DFT results

Calculations on a (001) slab of alpha-cristobalite GeO2 [No. 92] (11.0 Å slab) with PW91 yield a valence band maximum below the vacuum level of 8.14 eV. Calculations on a (110) slab of LiH (lithium hydride) [No. 225] (5.6 Å slab) with LAK yield a valence band maximum below the vacuum level of 4.79 eV. With GGA-PBE, we obtain for a (0001) slab of corundum-type In2O3 [No. 167] (7.2 Å slab) a valence band maximum below the vacuum level of 6.52 eV. When In2O3 (Ia-3) is measured, the ionisation energy is 8.15 eV. Calculations on the (010) surface of Li2GaAlO4 [C2/m] (4.3 Å film) with DFT-LDA yield a valence band maximum below the vacuum level of 5.64 eV. Calculations on the (111) surface of antifluorite Na2S [Fm-3m] (7.5 Å film) with LAK yield a valence band maximum below the vacuum level of 4.30 eV. Calculations on the (010) surface of SrMgF4 [Cmc21] (7.4 Å film) with GGA-PBE yield a valence band maximum below the vacuum level of 8.06 eV. With HSEsol, we obtain for a free-standing 2D crystal of Pb2Sn2I3Br5 (remark: doubtful: the cells may differ in a second way, such as a distortion that only some of them made, so their differences needn't come from the stated change) a valence band maximum below the vacuum level of 6.99 eV. With GGA-PBE, we obtain for a (110) slab of cubic InP [No. 216] (8.4 Å slab) a valence band maximum below the vacuum level of 5.24 eV. When the (110) surface of InP (F-43m) is measured, the ionisation energy is 5.69 eV ((110) face, photothreshold). With rev-vdW-DF2, we obtain for a free-standing 2D crystal of orthorhombic GeSe (4-layer-thick film) a valence band maximum below the vacuum level of 4.73 eV. In the lab, GeSe (orthorhombic (GeS-type, Pnma)) shows an ionisation energy of 5.47 eV (photoemission). Calculations on a (11-20) slab of AlH3 (aluminum hydride) [No. 167] (9.0 Å slab) with PBEsol+D3(BJ) yield a valence band maximum below the vacuum level of 6.50 eV. With HSE06@PBE, we obtain for a (0001) slab of beta-Si3N4 (7.3 Å slab) a valence band maximum below the vacuum level of 6.68 eV. Calculations on the (010) surface of HfO2 [Pca21] (10.1 Å film) with HSE06@PBE yield a valence band maximum below the vacuum level of 8.25 eV. Calculations on a free-standing 2D crystal of InAlSe2 (indium aluminum selenide) with GGA-PBEsol (remark: doubtful) yield a valence band maximum below the vacuum level of 6.06 eV. With HSE06+D4, we obtain for a free-standing 2D crystal of γ-GaSe [No. 160] (number of layers: 1) a valence band maximum below the vacuum level of 6.42 eV. As measured, GaSe (phase not stated) has an ionisation energy of 5.4 eV. Calculations on a (010) slab of Li2PdO2 (lithium palladium oxide) [No. 71] (5.7 Å slab) with GGA-PBE yield a valence band maximum below the vacuum level of 4.20 eV. With r²SCAN, we obtain for the (010) surface of SnGeSb2Te5 [Cm] (12.2 Å film) a valence band maximum below the vacuum level of 4.54 eV. With GGA-PBE, we obtain for the (0001) surface of Rb3Bi [P63/mmc] (17.4 Å film) a valence band maximum below the vacuum level of 2.18 eV. Calculations on a free-standing 2D crystal of Ga2TeSe [No. 164] (number of layers: 1) with PBEsol+D3 (remark: doubtful) yield a valence band maximum below the vacuum level of 5.07 eV. With PBE+D3, we obtain for a (010) slab of Sr2PbO4-type Cd2SnO4 (15.2 Å slab) a valence band maximum below the vacuum level of 5.85 eV. With rev-vdW-DF2, we obtain for a free-standing 2D crystal of TlF-I [No. 129] (2-layer-thick film) a valence band maximum below the vacuum level of 5.83 eV. With DFT-LDA, we obtain for a (001) slab of TiO2-B (19.0 Å slab) a valence band maximum below the vacuum level of 7.28 eV. Experimentally, TiO2 (P42/mnm) has an ionisation energy of 7.36 eV (single crystal, (001) face, photoelectron spectroscopy). Calculations on a (11-20) slab of wurtzite CdSe (8.6 Å slab) with PBE+D3(BJ) yield a valence band maximum below the vacuum level of 5.94 eV. Measurements on CdSe (wurtzite, P63mc) find an ionisation energy of 6.62 eV (photothreshold). Calculations on a free-standing 2D crystal of Cd4IBr5Cl2 with r2SCAN+D3(BJ) (remark: doubtful) yield a valence band maximum below the vacuum level of 7.17 eV. With DFT-LDA, we obtain for a free-standing 2D crystal of W3MoS7Te [No. 8] (number of layers: 1) (remark: doubtful) a valence band maximum below the vacuum level of 5.46 eV. With r²SCAN, we obtain for a free-standing 2D crystal of BN [No. 187] (4-layer-thick film) (remark: doubtful) a valence band maximum below the vacuum level of 6.11 eV. Calculations on the (001) surface of GeSiN2O [P21] (14.4 Å film) with GGA-PBEsol yield a valence band maximum below the vacuum level of 6.53 eV. With r2SCAN+D3(BJ), we obtain for a free-standing 2D crystal of Ga2SeS [No. 160] (2-layer-thick film) (remark: doubtful) a valence band maximum below the vacuum level of 6.18 eV. With GGA-PBEsol, we obtain for a (100) slab of PbBr2 (lead bromide) [No. 136] (10.6 Å slab) a valence band maximum below the vacuum level of 6.50 eV. With revTPSS, we obtain for a (010) film of GaAl2N3 (about 14 Å thick ({110} on the underlying cubic axes), with In for the outermost Al) a valence band maximum below the vacuum level of 4.46 eV. With GGA-PBEsol, we obtain for the (100) surface of Al3PAs2 [I-4m2] (7.9 Å film) a valence band maximum below the vacuum level of 5.55 eV. Calculations on a (11-20) slab of In3P2Sb [No. 156] (4.3 Å slab) with revPBE yield a valence band maximum below the vacuum level of 4.97 eV. Calculations on a free-standing 2D crystal of Sb2Te3 [No. 166] (2-layer-thick film) with PBE+D3(BJ) yield a valence band maximum below the vacuum level of 4.64 eV.